DFT results

Compound; Symmetry; Case; Method; Remark; Result; observed
GaIn5Se4Te2; -; two-dimensional crystal, strained +3% along both in-plane axes; revPBE; -; theoretical smallest direct gap 1.178 eV; -
DyY; Pm-3m, No. 221; -; DFT-LDA; not the ground state; "density 7.146 g/cm³; mean distance to the nearest neighbour 3.360 Å; lattice constant a 3.880 Å; shortest distance from Y to another atom 3.360 Å"; -
CdPbSe2; Cm, No. 8; -; DFT-LDA; doubtful; volume 25.0 Å³ per atom; -
GeSe; -; two-dimensional crystal; DFT-LDA; -; mean in-plane Young's modulus of the sheet 40.70 N/m; -
InBSb2; R3m; -; PET-OMat-S (machine-learned potential); -; "elastic constant C44 18.69 GPa; Poisson's ratio (Hill average) 0.346; Vickers hardness (empirical estimate) 2.366 GPa; longitudinal speed of sound in a polycrystal 3.358 km/s; transverse speed of sound in a polycrystal 1.629 km/s; elastic Debye temperature 184.1 K"; -
AsI3; R-3, No. 148; under 4 GPa pressure; rev-vdW-DF2; -; volume 31.6 Å³ per atom; AsI3 (R-3) at ambient pressure: volume 40.19 Å³/atom (diffraction)
GeSi3; P3m1, No. 156; -; revPBE; -; hole mass (harmonic mean over directions) 0.192 m_e; -
LiBiH6; R-3; -; GGA-PBEsol; -; "density 4.709 g/cm³; mean distance to the nearest neighbour 1.923 Å; lattice constant a 4.584 Å; lattice constant c 12.90 Å; mean distance from the H site to its 2 nearest neighbours 1.923 Å"; -
Cd3Pt3SbSn; Pm, No. 6; biaxially strained by +2% in the (100) plane; GGA-PBE; -; "lattice constant a 6.530 Å; lattice constant b 3.864 Å; lattice constant c 6.897 Å; density 11.12 g/cm³; mean distance to the nearest neighbour 2.734 Å; shortest distance from Sn to its first shell of neighbours 2.634 Å"; -
AlCuY; P-62m, No. 189; -; GGA-PBEsol; -; "lattice constant a 7.083 Å; lattice constant c 3.844 Å; density 5.353 g/cm³; mean distance to the nearest neighbour 2.707 Å"; a = 7.046, c = 4.038 Å (hexagonal ZrNiAl type, 300 K, powder XRD)
AlGa3Sb4; P-4m2, No. 115; -; HSE06@PBE; -; theoretical smallest direct gap 0.974 eV; -
LiNiO7P2; C2, No. 5; biaxially strained by -1.6% in the (100) plane; r2SCAN meta-GGA; -; theoretical band gap 0.15 eV; -
Ni2W3; I4/mmm, No. 139; -; GGA-PBE; -; energy of formation 0.01 eV per atom; -
CrS2Se2Ta; P3m1, No. 156; biaxially strained by +0.75% in the (0001) plane; DFT-LDA; -; volume 17.9 Å³ per atom; -
BaSrZrPbO6; Pmmm; -; rVV10+U; without LO-TO splitting; top optical phonon 725 cm⁻¹; -
Si7Sn; P-43m, No. 215; biaxially strained by -0.5% in the (001) plane; GW (G0W0@PBE); -; theoretical smallest direct gap 0.603 eV; -
CoCu; P4/nmm, No. 129; -; GGA-PBEsol; -; net moment 0.74 μB per atom; -
MoReSe8W2; P3m1, No. 156; uniaxially strained by -1% along [1-100]; PBE+D3(BJ); -; "lattice constant a 3.250 Å; lattice constant c 25.43 Å; density 9.101 g/cm³; mean distance to the nearest neighbour 2.523 Å; shortest distance from Se to its first shell of neighbours 2.517 Å; longest distance from Se to its first shell of neighbours 2.534 Å"; -
AlAsPTl; R3m, No. 160; -; r2SCAN meta-GGA; -; energy of formation -0.23 eV per atom; -
BiScSe2Te; R3m, No. 160; -; PET-OMat-S+D3(BJ) (machine-learned potential); -; lowest optical phonon at the zone centre (negative if imaginary) 49.39 cm⁻¹; -
NbO6RuSr2; P4/mmm, No. 123; -; GGA-PBEsol; -; "density of states within about 0.2 eV of the Fermi level 0.285 states/eV per atom; spin polarisation near the Fermi level -1.73 %; largest spin moment on one atom 0.508 μB"; -
Ag2InSb; I4/mmm, No. 139; under 4 GPa pressure; GGA-PBEsol; -; "density 9.441 g/cm³; mean distance to the nearest neighbour 3.023 Å; mean distance from the Ag site to its 8 nearest neighbours 3.023 Å"; -
Pb3Si3Sn2; P3m1, No. 156; -; MACE-MPA-0 (machine-learned potential); -; energy of formation 0.33 eV per atom; -
C2NbTa; R-3m, No. 166; biaxially strained by +3% in the (0001) plane; GGA-PBE; -; strain normal to the (0001) plane -2.081 %; -
O4SrZn3; R-3m, No. 166; -; SevenNet-l3i5+D3(BJ) (machine-learned potential); -; lowest optical phonon at the zone centre (negative if imaginary) 75.61 cm⁻¹; -
antifluorite Mg2Sn; Fm-3m; -; r2SCAN meta-GGA; without LO-TO splitting; top optical phonon 218 cm⁻¹; highest zone-centre phonon 221 cm⁻¹ (antifluorite, ceramic, 300 K, Raman spectroscopy)
L12 Pd3Sc; Pm-3m, No. 221; -; GGA-PBE; -; volume 16.1 Å³ per atom; volume 15.79 Å³/atom (diffraction)
cubic Laves phase Al2Lu; -; biaxially strained by +1.5% in the (001) plane; PW91; -; density of states within about 0.2 eV of the Fermi level 0.591 states/eV per atom; -
t-Te; -; -; revPBE; doubtful: it relaxed to a cell whose proportions differ from the given one's by over 8%; "hole mass (harmonic mean over directions) 0.256 m_e; shear modulus (Hill average) 8.97 GPa; Young's modulus (Hill average) 20.84 GPa; elastic constant C11 12.69 GPa; elastic constant C12 2.03 GPa"; hole mass 0.19 m_e, shear modulus 16.7 GPa (polycrystal, 298 K), Young's modulus 41.369 GPa, C11 32.8 GPa (trigonal, adiabatic), C12 9.1 GPa (single crystal)
Au2LaSi2; I4/mmm, No. 139; -; WC; -; theoretical band gap 0.00 eV; -
PbSi2CGe2; P3m1; -; GGA-PBEsol; doubtful: the cells may differ in a second way, such as a distortion that only some of them made, so their differences needn't come from the stated change; volume 18.2 Å³ per atom; -
LaYAl2O6; R32; +0.5% uniaxial strain along [0001]; RPBE; -; theoretical band gap 4.60 eV; -